First-principles data

GW (G0W0@PBE) run on Li₂TaNbO₆ (R3̄, rhombohedral) finished: computed band gap = 4.03 eV
DFT-PBE run on Cu2O3 (Pn-3m) finished: computed band gap = 0.00 eV
HSEsol run on GeSi₂O₆ (C222, orthorhombic) finished: computed band gap = 6.33 eV
r²SCAN+D3(BJ) run on Al₇InN₄P₄ (Cm, monoclinic), ε_biax = +3% in the (010) plane finished: computed band gap = 0.26 eV
DFT-PBE run on W₂SeTe₃ (P3m1, trigonal), ε_biax = -0.8% in the (0001) plane finished: computed band gap = 0.64 eV
PBE0 run on Sc₃GaO₆ (R3, rhombohedral), 8 GPa finished: computed band gap = 7.21 eV
DFT-HSE06 run on Li₅NCl₂ (R3̄m, rhombohedral), ε_[11̄00] = -1.5%, uniaxial finished: computed band gap = 3.10 eV
HSE06@PBE run on Ga₃AlS₆ (Cm, monoclinic) finished: computed band gap = 2.04 eV
GW (G0W0@PBEsol) run on Cu₂InAlO₄ (P3̄m1, trigonal) finished: computed band gap = 1.65 eV
DFT-PBE run on 1T-MoS2 (P-3m1) finished: computed band gap = 0.00 eV
GW (G0W0@LDA) run on rhombohedral barium titanium oxide finished: computed band gap = 3.85 eV [lab value: BaTiO3 (P4mm): band gap 3.2 eV (undoped)]
GLLB-SC run on Ba₄HfZr₃O₁₂ (Im3̄m, cubic) finished: computed band gap = 6.35 eV
r²SCAN+D3(BJ) run on Ga3AlP4 (Amm2) finished: computed band gap = 1.91 eV
DFT-PBE run on lead(II) selenide, nanosheet finished: computed band gap = 1.29 eV
DFT-HSE06 run on inverse perovskite Ti₃AlN, ε_[110] = -1.5%, uniaxial finished: computed band gap = 0.00 eV
r²SCAN+rVV10 run on AlB₂N₃ (P6₃/mmc, hexagonal) finished: computed band gap = 2.87 eV
HSE06@PBE run on SnGeS₂ (P4/nmm, tetragonal) finished: computed band gap = 0.55 eV
DFT-r2SCAN run on Si₃C₂Ge (I4̄m2, tetragonal), ε_[110] = +1.6%, uniaxial finished: computed band gap = 0.00 eV
rev-vdW-DF2 run on AlB₃N₂P₂ (P3m1, trigonal) finished: computed band gap = 0.00 eV
DFT-PBEsol run on MoWO₅ (Fmm2, orthorhombic) finished: computed band gap = 0.00 eV
DFT (LDA) run on ZnCl2 (I-42d) finished: computed band gap = 3.84 eV
DFT (LDA) run on zirconium pentatelluride (Cmcm, orthorhombic), ε_[100] = +1%, uniaxial finished: computed band gap = 0.00 eV [lab value: unstrained ZrTe5 (orthorhombic Cmcm): band gap 0.01 eV (single crystal, 2 K, magneto-optical transmission)]
revTPSS run on hafnium trichloride (P6₃/mcm, hexagonal), 2 GPa finished: computed band gap = 0.00 eV
HSE06@PBE run on InGaAl2O6 (R3), -1% uniaxial strain along [0001] finished: computed band gap = 5.01 eV
DFT (LDA) run on B1 barium telluride, +3.6% strain along the [001] axis, no transverse cell relaxation finished: computed band gap = 1.35 eV
optB88-vdW run on Hf₂CN (Pmmn, orthorhombic), under biaxial strain of -2.4% in the (100) plane, other dimensions fixed finished: computed band gap = 0.00 eV
rSCAN run on KI (Pm-3m), +2.4% biaxial strain in the (110) plane, other dimensions held finished: computed band gap = 3.89 eV [lab value: unstrained KI (rocksalt, Fm-3m): band gap 6.0 eV]
WC run on SrZrO3 (Imma) finished: computed band gap = 3.51 eV
DFT-PBEsol run on HfZrN₂ (P4/mmm, tetragonal), ε_[100] = +2%, uniaxial finished: computed band gap = 0.00 eV
HSEsol run on Al₂AsBi (R3m, rhombohedral) finished: computed band gap = 0.26 eV
DFT (LDA) run on SnGe₅N₈ (Pm, monoclinic), [001], [010] shear strain component = +1.8% finished: computed band gap = 1.55 eV
HSE06@PBE run on Mg2GeSiO6 (R3) finished: computed band gap = 6.47 eV